When Cs₂LaBiSe₄ (space group P2/m) is calculated with SevenNet-0 (machine-learned potential), the bulk modulus B is 31 GPa. We ran PBEsol on Ti₂Nb₄Ni₉ (space group Cm) and found that its volume is 12.9 Å3/atom. When substitutional molybdenum on the silicon site in SiC₂N₄ (space group Pn3̄m) (1 in every 8 substituted) is calculated with r2SCAN (remark: doubtful), the highest spin moment of any atom is 0.921 μB. When Sc₄Sb₂AsTe (space group P2/m) is calculated with PBEsol, the density of states N(E) averaged over approximately E_F ± 0.4 eV is 0.346 states/eV per atom. When the (100) surface of MgLaNO (space group Pca21) (14.2 Å film) is calculated with HISS, the calculated bandgap energy is 2.86 eV. When substitutional lead on the niobium site (site 2 of 2) in monoclinic Nb₆C₅ (space group C2/m) (1 in every 18 substituted) is calculated with SevenNet-l3i5 (machine-learned potential), the energy of substitution is 5.79 eV. We ran HISS on the (001) facet of VNbO₄ (space group I4₁/a) (d_slab = 12.6 Å) and found that its EA is 3.74 eV. When a neutral Na vacancy in K2NaBP2 (space group C2/m) (36-atom cell) is calculated with r2SCAN+rVV10 (remark: doubtful), the total spin magnetic moment of the cell is 0.471 μB and the highest spin moment of any atom is 0.043 μB. When the (100) facet of Sr₂Pt₄Si₃ (space group I4̄m2) (d_slab = 8.3 Å) is calculated with HSE06, the calculated bandgap energy is 0.00 eV. When a neutral interstitial oxygen atom in Ta₂W₃MoN₆ (space group Cm) (pure-element reservoirs, 36-atom supercell) is calculated with TM (remark: doubtful: it includes the strain energy of another functional's geometry), the formation energy is 3.66 eV. When Mo substituting for Ta in Ta2GaC MAX phase (space group P63/mmc) (1 in 16) is calculated with r2SCAN+rVV10, the energy of substitution is 0.93 eV. We ran GW (G₀W₀@r2SCAN) on Sn substituting for Mo (site 2 of 2) in beta-MgMoO4 (space group C2/m) (1 in 4) and found that its calculated maximum gap around the Fermi energy is 2.513 eV and its calculated ε(lowest unoccupied) − ε(highest occupied) is 2.263 eV. Measurements on undoped MgMoO4 (C2/m) find a band gap of 4.97 eV (single crystal, optical absorption edge). We ran r2SCAN+rVV10 on substitutional tin on the gallium site (next to 6 Ga, 1 Rh, 4 Ru and 3 Sc) in ScRu₂RhGa₄ (space group R3̄m) (1 in every 16 substituted) and found that its density of states N(E) averaged over approximately E_F ± 0.4 eV is 0.324 states/eV per atom. When substitutional tantalum on the titanium site in Ti₂In₅ (space group P4/mbm) (1 in every 8 substituted) is calculated with PBEsol, the energy of substitution is 0.76 eV. When the (001) facet of silicon(IV) oxide (SiO₂) (space group P2₁/c) (d_slab = 12.3 Å) is calculated with PBEsol, the EA is 2.71 eV. In the lab, SiO2 (amorphous) shows an electron affinity of 0.9 eV (298 K). When a neutral bromine-on-chlorine antisite in SrClBr (space group P4/nmm) (pure-element reservoirs, 24-atom supercell) is calculated with vdW-DF3-opt1, the formation energy is 0.49 eV.